Computed values

Within DFT-PBE, RuPb2TaO6 in Fm-3m is found to have a cell volume per atom of 13.1 Å³ per atom. WTi3S3Se5 in Pm was studied in PBE+D3(BJ), where its cell volume per atom equals 19.7 Å³ per atom. TaNbN in Cm was studied in DFT-PBEsol, where its cell volume per atom equals 13.1 Å³ per atom. Fe3CoPt3Ni5 in Pmm2 (+1% (001) biaxial strain) was studied in DFT-PBEsol, where its cell volume per atom equals 12.0 Å³ per atom. Within revTPSS, hcp magnesium (pressure: 3 GPa) is found to have a cell volume per atom of 21.1 Å³ per atom. When Mg (P63/mmc) at ambient pressure is measured, the volume is 23.79 Å³/atom (diffraction). Within PET-OMAD-S (machine-learned potential), wurtzite cadmium sulfide is found to have a cell volume per atom of 24.8 Å³ per atom. In experiments on it, the volume is 25.12 Å³/atom (diffraction). Within MACE-MPA-0+D3(BJ) (machine-learned potential), M-yttrium niobate (under uniaxial strain of -0.8% in the [100] direction) is found to have a cell volume per atom of 12.6 Å³ per atom. In experiments on unstrained YNbO4 (C2/c), the volume is 12.22 Å³/atom (diffraction). Within DFT-PBEsol, Ru2Si in P63/mmc is found to have a cell volume per atom of 13.0 Å³ per atom. Within PET-OMAD-S (machine-learned potential), ordered AlP0.5As0.5 in P-4m2 (P-4m2-type order, 67% pairs of dissimilar atoms) is found to have a cell volume per atom of 21.6 Å³ per atom. Within DFT (LDA), MgZn5O6 in Cm is found to have a cell volume per atom of 11.6 Å³ per atom. Within PET-OMat-S (machine-learned potential), KInSe2 in I-42d is found to have a cell volume per atom of 34.6 Å³ per atom. Measurements on KInSe2 (C2/c) find a volume of 31.17 Å³/atom (diffraction). Within PBE+D3(BJ), Ga3Sb3Se4Te5 in Cm is found to have a cell volume per atom of 26.6 Å³ per atom. Cd4SSeTe2 in P3m1 was studied in DFT-PBEsol, where its cell volume per atom equals 29.9 Å³ per atom. In2GaSb3 in Cc (+1% (010) biaxial strain) was studied in PET-OMat-S+D3(BJ) (machine-learned potential), where its cell volume per atom equals 33.3 Å³ per atom. Within DFT-PBE, Fe3PbSn in R-3m is found to have a cell volume per atom of 17.1 Å³ per atom. half-Heusler HfNiSi (-0.75% (001) biaxial strain) was studied in DFT-PBEsol, where its cell volume per atom equals 15.6 Å³ per atom. Within DFT-PBE, α-gallium is found to have a cell volume per atom of 20.5 Å³ per atom. As measured, it has a volume of 19.47 Å³/atom (diffraction). cubic PbTiO3 in Pm-3m (at 5 GPa) was studied in PET-OMat-S+D3(BJ) (machine-learned potential), where its cell volume per atom equals 11.9 Å³ per atom. In the lab, PbTiO3 (P4mm) at ambient pressure shows a volume of 12.67 Å³/atom (158 K, diffraction). rock-salt titanium nitride in Fm-3m was studied in RPBE, where its cell volume per atom equals 9.8 Å³ per atom. When it is measured, the volume is 9.51 Å³/atom (diffraction). Within PBE+D3, ordered AlP0.25Sb0.75 in Pmm2 (+1% (001) biaxial strain) is found to have a cell volume per atom of 27.4 Å³ per atom. Within DFT-PBEsol, sarcopside-type Ni3P2O8 in P21/c (under uniaxial strain of +1% in the [010] direction) is found to have a cell volume per atom of 10.5 Å³ per atom. In experiments on unstrained Ni3P2O8 (P21/c), the volume is 10.65 Å³/atom (diffraction). InGa2B2P5 in I-4m2 (-1% (001) biaxial strain) was studied in PET-OMAD-S (machine-learned potential), where its cell volume per atom equals 16.9 Å³ per atom. Within DFT-r2SCAN, maricite sodium manganese phosphate in Pnma (-1.5% (100) biaxial strain) (remark: not the ground state) is found to have a cell volume per atom of 11.6 Å³ per atom. As measured, unstrained NaMnPO4 (Pnma) has a volume of 11.46 Å³/atom (diffraction). ordered MoSSe0.5Te0.5 in P3m1 was studied in DFT (LDA), where its cell volume per atom equals 19.2 Å³ per atom. Within DFT-PBEsol, TaVN2 in P-6 is found to have a cell volume per atom of 10.2 Å³ per atom. Within PW91, beta-silver iodide is found to have a cell volume per atom of 36.2 Å³ per atom. In experiments on it, the volume is 34.03 Å³/atom (diffraction). Au2PTe3I2 in Pm was studied in DFT-PBE, where its cell volume per atom equals 30.6 Å³ per atom. Ge11Si in Cm was studied in DFT-r2SCAN, where its cell volume per atom equals 22.6 Å³ per atom. Within DFT-PBEsol, Ba2Zr2Ti3O12 in R-3 (+4.5% uniaxial strain along [11-20]) is found to have a cell volume per atom of 12.8 Å³ per atom. Within PBE+U, Cs2VGe3O9 in P63/m is found to have a cell volume per atom of 16.1 Å³ per atom. Within DFT-PBE, ordered In0.5Al0.5P0.5Sb0.5 in Pmm2 (+2% (001) biaxial strain) is found to have a cell volume per atom of 28.3 Å³ per atom. HfTiV2O8 in Cmm2 (+2.4% uniaxial strain along [100]) was studied in DFT-PBE, where its cell volume per atom equals 11.0 Å³ per atom.